Computed values

| formula | space group | system | functional | remark | result | experiment |
|---|---|---|---|---|---|---|
| NaK<sub>2</sub>Cl<sub>3</sub>(110) surface | I4/mmm | 12.4 Å film | LDA | doubtful: it includes the strain energy of another functional's geometry | surface formation energy 0.18 J/m^2 | - |
| CoLuTeSe(11-20) surface | P3m1 | 3.7 Å film | LDA | - | electron work function 4.61 eV | - |
| rock-salt NaBr | Fm-3m | neutral Cu interstitial, 32-atom cell | PBEsol | - | maximum host-atom displacement 0.302 Å | - |
| L11 CuNi(10-10) surface | - | 5.1 Å film | PBE | - | surface formation energy 1.92 J/m^2 | - |
| Co<sub>2</sub>Fe(0001) surface | P-3m1 | 12.3 Å film | optB88-vdW | - | electron work function 5.22 eV | - |
| MoNbAs<sub>4</sub>(100) surface | C2/m | 16.8 Å film | PBEsol | - | calculated electronic band gap 0.00 eV | - |
| IrSbS(100) surface | Pmn2<sub>1</sub> | 9.6 Å film | LAK | doubtful: it includes the strain energy of another functional's geometry | surface formation energy 1.35 J/m^2 | - |
| Zn3SSe2 | P63mc | (10-10) surface, 10.3 Å film | HSEsol | - | electron affinity χ 3.69 eV | - |
| rutile vanadium dioxide | - | - | PBE | - | magnetization M 0.33 Bohr magnetons per atom | - |
| ordered W<sub>0.5</sub>Mo<sub>0.5</sub>N | Pmm2 | point defect S<sub>N</sub> (next to 4 Mo and 2 W), 25% S | PBE | - | unit cell dimension a 2.957 Å; b-axis length 2.971 Å; lattice parameter c 5.187 Å; ⟨d⟩ from the doped site to its 6 NNs 2.360 Å; per-atom volume change ΔV/V<sub>0</sub> 10.59 % | - |
| PdPtGeSi | P2<sub>1</sub>/m | - | PBE | - | DOS within ~0.4 eV of E<sub>F</sub> 0.282 states/eV per atom | - |
| ordered In<sub>0.6</sub>Al<sub>0.4</sub>N | R3m | - | PBE0 | - | calculated largest gap near E<sub>F</sub> 2.096 eV; calculated E<sub>LUMO</sub> − E<sub>HOMO</sub> 2.096 eV | In0.6Al0.4N (alloy, P63mc): optical gap 2.3 eV (film, 298 K, apparent gap, high residual carrier concentration, optical transmittance) |
| Ba2Sn2HfZr3O12 | Cm | - | PBE0@PBE | - | calculated electronic band gap 4.93 eV | - |
| AlGa<sub>3</sub>Sc<sub>4</sub>N<sub>8</sub> | Cm | - | PBEsol | doubtful | electron effective mass m* 0.36 mₑ | - |
| ordered Ta<sub>0.5</sub>Nb<sub>0.5</sub>Al<sub>3</sub> | C2/m | neutral point defect V<sub>Al</sub> (next to 8 Al, 3 Nb and 1 Ta), 24-atom cell, from the pure elements | PET-MAD-S 1.6 (machine-learned potential) | - | defect formation enthalpy ΔH<sub>f</sub> 2.27 eV | - |
| antimony trisulfide | R-3m | ultrathin sheet, 3 layers | HSEsol | - | electron affinity χ 5.14 eV | - |
| SnHfS<sub>4</sub>(110) surface | Imma | 7.8 Å film | HSE06@PBE | - | VBM depth below vacuum 6.83 eV | - |
| MgZn2O3 | Cmc21 | - | PBE+D3(BJ) | - | calculated largest gap near E<sub>F</sub> 1.479 eV; calculated E<sub>LUMO</sub> − E<sub>HOMO</sub> 1.479 eV | MgZn2O3 (alloy, P63mc): band gap 3.99 eV (film, optical transmission) |
| actinium dihydride(111) surface | Fm-3m | 16.9 Å film | r2SCAN+rVV10 | - | electron work function 2.32 eV | - |
| AlCo3 | Pm-3m | - | PET-OMat-S (machine-learned potential) | - | Hill-averaged shear modulus G<sub>H</sub> 43.21 GPa; E<sub>VRH</sub> 119.6 GPa; ΔH<sub>mix</sub> from the Fm-3m end members Al and Co -194.0 meV per atom; isotropic Poisson ratio (VRH) 0.384; longitudinal sound speed in the polycrystalline material 5.552 km/s; shear sound speed (polycrystalline) 2.413 km/s | - |
| NiCo<sub>3</sub>Si<sub>8</sub> | Cmmm | neutral point defect Si<sub>Co</sub> (site 2 of 2), 24-atom cell, from the pure elements | PBE | - | defect formation enthalpy ΔH<sub>f</sub> 2.91 eV | - |
| Sc<sub>2</sub>YN<sub>3</sub> | I4/mmm | - | PBEsol | doubtful | Hill-averaged shear modulus G<sub>H</sub> 144.2 GPa; E<sub>VRH</sub> 345.6 GPa; second-order elastic constant C<sub>11</sub> 383.6 GPa; second-order elastic constant C<sub>12</sub> 92.36 GPa; second-order elastic constant C<sub>13</sub> 94.63 GPa; second-order elastic constant C<sub>33</sub> 388.2 GPa | - |
| InGaSb2 | P3m1 | (11-20) surface, 11.1 Å film | PBEsol | - | calculated lowest direct band-gap energy E<sub>dir</sub> 0.789 eV | bulk Ga0.5In0.5Sb (alloy, F-43m): band gap 0.43 eV |
| ThCr2Si2-type BaPd2As2 | I4/mmm | (100) surface, 4.5 Å film | PBEsol | - | electron work function 3.46 eV | - |
| ZrSSe | Cm | ultrathin sheet, 1 layer | r²SCAN | doubtful | electron affinity χ 5.23 eV | - |
| Al<sub>3</sub>Ni<sub>2</sub>Pt | Cmmm | - | LDA (VWN) | - | DOS within ~0.4 eV of E<sub>F</sub> 0.386 states/eV per atom | - |
| MgZnCl4 | C2/m | sheet, 2 layers | PBE+D3(BJ) | - | electron affinity χ 3.16 eV | - |
| SnTiS<sub>4</sub>(110) surface | Imma | 5.1 Å film | HSE06 | - | calculated electronic band gap 1.79 eV | - |
| SrLiSbS<sub>3</sub> | P2<sub>1</sub>/c | point defect Cd<sub>Li</sub>, 1 in 4 | AM05 | - | calculated largest gap near E<sub>F</sub> 0.910 eV; calculated E<sub>LUMO</sub> − E<sub>HOMO</sub> 0.000 eV | - |
| Sc2In2GaN5 | R3m | neutral N interstitial, 30-atom cell, from the pure elements | MACE-MPA-0 (machine-learned potential) | - | defect formation enthalpy ΔH<sub>f</sub> 2.10 eV | - |
| PbSiGe<sub>2</sub> | I-42d | - | LAK | - | formation enthalpy 0.18 eV atom⁻¹ | - |
| Ga2AlAs3 | Imm2 | (100) surface, 10.0 Å film | PBE | doubtful: it includes the strain energy of another functional's geometry | surface formation energy 0.62 J/m^2 | - |